With PBE+D3, we obtain for InGaTe2 (P-6m2, hexagonal) (remark: without LO-TO splitting) a highest zone-center phonon of 275 cm⁻¹.
Calculations on Mo4GaTe8 (F-43m, cubic) ((001) biaxial strain, ε = +2%) with GGA-PBE (remark: doubtful: the average over energy may be far from the value at the Fermi level itself, and can even change the other way) yield a density of states within about 0.4 eV of the Fermi level of 0.391 states/eV per atom and a spin polarisation near the Fermi level of -24.67 %.
Calculations on Mn2CoNiGe2 (P-6m2, hexagonal) with r2SCAN meta-GGA yield a density of states within about 0.2 eV of the Fermi level of 0.525 states/eV per atom, a spin polarisation near the Fermi level of -30.33 % and a largest spin moment on one atom of 3.433 μB.
With GGA-PBEsol, we obtain for BaMoO3 (C2/m, monoclinic) (fixed BaBiO3 cell) (remark: doubtful) a largest spin moment on one atom of 1.460 μB.
Calculations on ZnCr2O2Se2 (Cm, monoclinic) (FM state) with GGA-PBEsol yield a lattice constant a of 11.92 Å, a lattice constant b of 6.450 Å, a lattice constant c of 6.642 Å, a density of 5.501 g/cm³, a mean distance to the nearest neighbour of 2.072 Å and a β of the conventional cell of 121.9 °.
With GGA-PBE, we obtain for InAl3P4 (P3m1, trigonal) ((11-20) biaxial strain, ε = +1%) a theoretical smallest direct gap of 1.613 eV.
Calculations on lithium bismuthate (R-3c, rhombohedral) with DFT-LDA yield an electron effective mass of 0.43 electron masses.
In the lab, ScN (Fm-3m) shows a highest zone-centre phonon of 340.7 cm⁻¹ (film, spectroscopic ellipsometry). With PET-MAD-S 1.6 (machine-learned potential), we obtain for rock-salt scandium nitride (Fm-3m, cubic) (ε_biax = -2.25% in the (001) plane, all other strains zero) (remark: without LO-TO splitting) a highest zone-center phonon of 431 cm⁻¹.
With GGA-PBE, we obtain for a sheet of MoReS4 a work function of 4.48 eV.
Calculations on NiAs-type molybdenum mononitride (P63/mmc, hexagonal) ((0001) biaxial strain, ε = +1.5%) with vdW-DF-cx yield a density of states within about 0.2 eV of the Fermi level of 0.496 states/eV per atom and a mean Fermi velocity of 6.662 10⁵ m/s.
Calculations on TaWAl10 (P312) with GGA-PBE yield a volume of 15.9 Å³ per atom.
Calculations on HfSn3O8 (C222, orthorhombic) with r2SCAN meta-GGA (remark: doubtful) yield a hole mass (harmonic mean over directions) of 2.785 m_e.
Experiment gives HgIn2Te4 (I-4) a volume of 33.81 Å³/atom (diffraction). Calculations on defect chalcopyrite HgIn2Te4 (I-4) with MACE-MPA-0+D3(BJ) (machine-learned potential) yield a volume of 34.8 Å³ per atom.
As measured, RuO2 (P42/mnm) has a volume of 10.46 Å³/atom (diffraction). With PET-MAD-S 1.6 (machine-learned potential), we obtain for rutile-type ruthenium dioxide a volume of 10.4 Å³ per atom.
With DFT-LDA, we obtain for NaLiGe2Ta2O10 (C2) (at 2 GPa) a volume of 11.7 Å³ per atom.
Calculations on AuGaBi2 (P4/mmm) with GGA-PBE yield a density of states within about 0.2 eV of the Fermi level of 0.473 states/eV per atom and a mean Fermi velocity of 9.327 10⁵ m/s.